DFT results

Nb2InO6 [C2/m], under 16 GPa by PBEsol => mean density of states in a window of roughly ±0.2 eV centred on EF 0.570 states/eV per atom
AgAlS2 [Ama2] by MS-PBEl => calculated E_gap 0.65 eV; vs expt.: AgAlS2 (I-42d): band gap 3.13 eV (single crystal, room-temperature gap)
Ti2NbCu6Al3 [P4/mmm], biaxially strained by -1% in the (001) plane by r2SCAN (remark: doubtful) => net magnetic moment μ 0.15 μB per atom
RbInAs [C2/m] by TM (remark: doubtful) => average electron effective mass 0.20 mₑ